Simulation summary

When Ti5C2N3 in R-3m (-1% isotropic strain within the (0001) plane) is calculated with DFT-PBE, the mean density of states in a window of roughly ±0.2 eV centred on EF is 0.286 states/eV per atom.

Experiment gives SiC (P63mc) a formation enthalpy of -66.6 kJ/mol (4H). When 4H-carborundum (initial structure: P63mc, variant 1) is calculated with rev-vdW-DF2, the ΔEf is -0.29 eV/atom.

We ran HSE06@PBE on a sheet of SnBiSbTe4 and found that its calculated direct band gap is 1.048 eV.

When a 2D sheet of BiSb3Te6 is calculated with HSE06@PBE, the calculated direct band gap is 1.290 eV.

We ran DFT (LDA) on InAl2Sb2As in P3m1 and found that its cell volume per atom is 28.0 Å³/atom.

When Na3CaYSe4 in P-43m is calculated with PET-OMat-S (machine-learned potential), the polycrystalline longitudinal elastic wave velocity vl is 3.919 km s⁻¹, the speed of sound (shear waves, polycrystal) is 1.773 km s⁻¹ and the θD from elastic constants is 188.7 K.

We ran GFN1-xTB (tight binding) on In6P5As in Cm (uniaxial strain ε = +2% along [001]) and found that its cell volume per atom is 27.0 Å³/atom.

We ran CHGNet 0.3.0 (machine-learned potential) on Sr2HfZrO6 in I4/m and found that its cell volume per atom is 14.1 Å³/atom.

We ran DFT-PBE on ordered Sn0.25Ge0.75Te in Cm and found that its calculated direct band gap is 0.196 eV.

We ran DFT-PBE on ordered PbZr0.5Hf0.5O3 in Pmm2 (uniaxial strain ε = +1.6% along [001]) and found that its energy difference ΔE with respect to the unstrained lattice is 0.982 meV atom⁻¹ and its stress along the uniaxial loading direction (positive for tension) is 1.390 GPa.

When zinc-blende aluminum monophosphide in F-43m (-1% isotropic strain within the (110) plane) is calculated with GFN1-xTB (tight binding), the cell volume per atom is 21.2 Å³/atom.

Experimentally, HfO2 (P21/c) has a volume of 11.53 Å³/atom (diffraction). When HfO2 (hafnium(IV) oxide) in C2/m is calculated with vdW-DF2, the cell volume per atom is 15.3 Å³/atom.